RhRuScTe2Zr (#160) by DFT-PBEsol → ΔEf -0.9 eV/atom
Ac2MgN4Si (#11) by DFT-r2SCAN → ΔEf -1.4 eV/atom
O5Sb2Si (#4) by HSEsol → ΔEf -1.9 eV/atom
cadmium silicon diarsenide (#33) by r2SCANh → ΔEf -0.2 eV/atom [observed: CdSiAs2 (I-42d): formation enthalpy = -74.5 kJ/mol]
dibarium ferrite (#123) by DFT-HSE06 → ΔEf -2.2 eV/atom
Al2SbTe (#164) by r2SCAN+rVV10 → ΔEf -0.3 eV/atom
Ir3SiY3 (#12) by DFT-r2SCAN → ΔEf -1.0 eV/atom
BiSi3Th4 (#166) by r2SCAN+rVV10 → ΔEf -0.8 eV/atom
La3Mn2O12SrTa2 (#1) by DFT-r2SCAN → ΔEf -3.2 eV/atom
Ba3ClF5Hf2K2O5 (#129) by DFT-r2SCAN → ΔEf -3.6 eV/atom
Ba2GaO6Ta (#225) by DFT-r2SCAN → ΔEf -3.0 eV/atom
D022 Pd3Ta (#139) by DFT-r2SCAN → ΔEf -0.5 eV/atom [observed: formation enthalpy = -0.3742 eV/atom (direct synthesis calorimetry at 1473 K)]
GaIn7P8 (#216) by r2SCAN+rVV10 → ΔEf -0.4 eV/atom
P4Sc3Zr (#12) by DFT-r2SCAN → ΔEf -1.7 eV/atom
KNaLa2V2O8 (P4mm) by SCAN → ΔEf -3.0 eV/atom
InMg2O16SbTeZn7 (#20) by DFT-HSE06 → ΔEf -1.7 eV/atom